## Fe₃Ag in Pm3̄m, No. 221
PBE results
volume: 13.5 Å³ per atom

## gallium phosphide (GaP), at 0.5 gigapascals
MS2 results
volume: 20.6 Å³ per atom
measured: GaP (F-43m) at ambient pressure: volume = 20.24 Å³/atom (diffraction)